Simulation summary

InAl₃P₂As₂ in Pmm2, -1.5% biaxial strain in the (010) plane by PBEsol → volume 22.4 Å³/atom
scandium indium aluminum nitride ScInAlN₃ in P3m1 by PBE → electron effective mass 0.54 m_e
Ge₄SSe₂Te in Pm, +1% biaxial strain in the (001) plane, other dimensions held by rev-vdW-DF2 → energy relative to the unstrained cell 1.231 meV/atom, mean in-plane stress, positive in tension 0.900 GPa
Cs₂SnBr₃I₃ in Fmm2 by PBEsol (remark: without LO-TO splitting) → highest zone-center phonon 196 cm-1
Ga-Al compound GaAl in Aem2 by PBE → density of states within about 0.2 eV of the Fermi level 0.167 states/eV per atom
lutetium lanthanum iridium boride LuLaIr₆B₄ in P6/mmm, -3% uniaxial strain along [0001] by PBE → volume 13.7 Å³/atom
sodium lithium telluride Na₂LiTe₃ in Cmcm by PBE → density of states within about 0.4 eV of the Fermi level 0.347 states/eV per atom
niobium zirconium nitride Nb₂Zr₂N₃ in I4/mmm, +1.2% uniaxial strain along [110] by PBE → volume 13.0 Å³/atom
Al2InGaS6 in R3 by SevenNet-0+D3(BJ) (machine-learned potential) → shear modulus (Hill average) 33.79 GPa, Young's modulus (Hill average) 89.95 GPa, elastic constant C11 146.8 GPa, elastic constant C12 77.51 GPa, elastic constant C13 56.54 GPa, elastic constant C33 129.0 GPa
Fe-Co-Pd compound Fe₄Co₃Pd in P4/mmm by EAM (force field) → volume 11.8 Å³/atom
SrRu2As2 in I4/mmm by PBE → volume 20.1 Å³/atom
WMoSe4 in P-6m2 by rev-vdW-DF2 → formation energy -0.62 eV/atom
indium silver bromide InAgBr₂ in R3m, at 4 GPa by PBEsol → change in volume -24.91 %
HfSi2O6 in C222 by GLLB-SC → calculated band gap 9.10 eV
hafnium carbide Hf₃C₂ in P6₃/mmc by PET-OMAD-S (machine-learned potential) → formation energy -0.78 eV/atom
yttrium tantalum oxide YTaO₄ in P4̄m2 by HSEsol → calculated smallest direct gap 4.223 eV [measured: YTaO4 (C2/c): optical gap 5.0 eV (single crystal, absorption edge from Tauc plots of polarized transmittance)]
Na2Hf3Cl8 in R3m by rev-vdW-DF2 → hole mass (harmonic mean over directions) 2.127 m_e
L21 CrFe₂Al by PBEsol (remark: doubtful) → volume 11.0 Å³/atom
cadmium lanthanum scandium oxide CdLaScO₄ in I4mm by PBEsol → electron effective mass 0.68 m_e
CuF in P63mc by SevenNet-l3i5 (machine-learned potential) → formation energy -0.99 eV/atom
BiSbSeTe₂ in Cm, +3% biaxial strain in the (001) plane by HSE06@PBE (remark: doubtful: the gap is so narrow that the bands may be crossed or inverted) → calculated band gap 0.09 eV
Cd₅S₂Se₃ in I4̄m2 by optB86b-vdW → calculated band gap 0.60 eV
Pd-Co compound PdCo₃ in Cmmm by PW91 → density of states within about 0.2 eV of the Fermi level 1.165 states/eV per atom, mean Fermi velocity 2.866 10⁵ m/s, spin polarisation near the Fermi level -75.91 %, largest spin moment on one atom 1.780 μB
gallium aluminum antimonide GaAl₂Sb₃ in P3m1, +2.4% biaxial strain in the (10-10) plane, other dimensions held by PET-OMAD-S+D3(BJ) (machine-learned potential) (remark: without LO-TO splitting) → highest zone-center phonon 315 cm-1
HfWAlC in P-6m2 by PET-OMat-S (machine-learned potential) → shear modulus (Hill average) 102.8 GPa, Young's modulus (Hill average) 257.6 GPa, elastic constant C11 289.1 GPa, elastic constant C12 95.71 GPa, elastic constant C13 126.3 GPa, elastic constant C33 291.5 GPa
HfTiBr₅Cl₃ in P1, -3% biaxial strain in the (001) plane by PBE+D3(BJ) → longest distance from Cl to its first shell of neighbours 2.605 Å, strain normal to the (001) plane 2.583 %
γ-GaSe in R3m, -1.6% biaxial strain in the (0001) plane by HSE06@PBE (remark: doubtful: the step to a band edge, which was taken from another method's bands, may not hold here) → calculated smallest direct gap 1.849 eV [measured: unstrained GaSe (R3m): band gap 2.0 eV]
Cd₃S₂Te in P3m1 by HSE06 → calculated band gap 0.57 eV
Ga₂AlAs₂Sb in I4̄m2 by GW (G0W0 from PBE) → calculated band gap 0.85 eV
Ge5Si3 in P3m1 by PBE → formation energy 0.03 eV/atom
titanium germanide TiGe in F4̄3m, on the lattice of SnGe by PBEsol → mean distance to the nearest neighbour 2.647 Å, mean distance from the Ti site to its 4 nearest neighbours 2.647 Å
orthorhombic AgAlO₂, +2.4% biaxial strain in the (010) plane by PBEsol → lowest optical phonon at the zone centre (negative if imaginary) 45.18 cm⁻¹